DFT results

- Sc2(TeO3)3 (P21/c): hybrid DFT (HSE06) calculated least direct gap 4.74 eV
- Cu₂CdSiSeS₃ (No. 8): hybrid DFT (HSE06) calculated least direct gap 2.09 eV
- anti-Ruddlesden-Popper Ca₄Sb₂O: hybrid DFT (HSE06) calculated least direct gap 1.85 eV, calculated band gap with spin-orbit coupling 1.37 eV
- LaHfSbO6 (P312): hybrid DFT (HSE06) calculated least direct gap 5.25 eV, calculated band gap with spin-orbit coupling 5.19 eV
- SrCe(PO₄)₂ (No. 12): hybrid DFT (HSE06) calculated least direct gap 3.09 eV, calculated band gap with spin-orbit coupling 2.97 eV
- Al6MoO12 (R-3): hybrid DFT (HSE06) calculated least direct gap 3.83 eV, calculated band gap with spin-orbit coupling 3.74 eV
- Cd₂HfO₄ (No. 12): hybrid DFT (HSE06) calculated least direct gap 3.33 eV, calculated band gap with spin-orbit coupling 3.25 eV
- MgZn₂N₂ (No. 73): DFT (r2SCAN) calculated least direct gap 0.71 eV
- Cu₂CdSnSeS₃ (No. 8): hybrid DFT (HSE06) calculated least direct gap 1.08 eV, density 4.96 g/cm³, energy above competing phases 3 meV/atom
- AgCuZnSnTe₄ (No. 82): hybrid DFT (HSE06) calculated least direct gap 0.66 eV
- Sr₂Hf₃O₈ (No. 2): hybrid DFT (HSE06) calculated least direct gap 5.39 eV, calculated band gap with spin-orbit coupling 5.35 eV, density 7.81 g/cm³, energy above competing phases 58 meV/atom
- LuBi₃O₆ (No. 148): hybrid DFT (HSE06) calculated least direct gap 3.58 eV, calculated band gap with spin-orbit coupling 3.17 eV
- Ca₂CuBe₂P₃ (No. 194): r2SCANh calculated least direct gap 1.54 eV, density 3.09 g/cm³, energy above competing phases 28 meV/atom
- CuIn₂AsS₂ (No. 119): hybrid DFT (HSE06) calculated least direct gap 0.70 eV, density 5.04 g/cm³, energy above competing phases 34 meV/atom
- ScAl3N4 (Amm2): hybrid DFT (HSE06) calculated least direct gap 4.37 eV
- TiGeO4 (I41md): hybrid DFT (HSE06) calculated least direct gap 3.20 eV, calculated band gap with spin-orbit coupling 3.20 eV, density 5.21 g/cm³, energy above competing phases 58 meV/atom
- SrBi2Se4 (R-3m): hybrid DFT (HSE06) calculated least direct gap 1.10 eV
- SrCu₂GeSe₄ (No. 40): hybrid DFT (HSE06) calculated least direct gap 1.86 eV
- C-type Lu₂Si₂O₇: r2SCANh calculated least direct gap 6.24 eV, density 6.26 g/cm³, energy above competing phases -22 meV/atom; vs expt.: optical gap = 7.15 eV (10 K, exciton peak in synchrotron VUV luminescence excitation), density = 6.1 g/cm³ (type C (monoclinic), powder, X-ray density)
- SrCu₂GeS₄ (No. 154): hybrid DFT (HSE06) calculated least direct gap 2.51 eV
- Ba₂Zn₂Sb₂O (No. 194): hybrid DFT (HSE06) calculated least direct gap 1.34 eV
- LaPtBr (No. 164): hybrid DFT (HSE06) calculated least direct gap 1.67 eV
- CuMgInTe3 (C2221): hybrid DFT (HSE06) calculated least direct gap 1.46 eV
- HgZnSeS (No. 160): HSE06+D3 calculated least direct gap 1.28 eV, density 6.66 g/cm³, energy above competing phases 67 meV/atom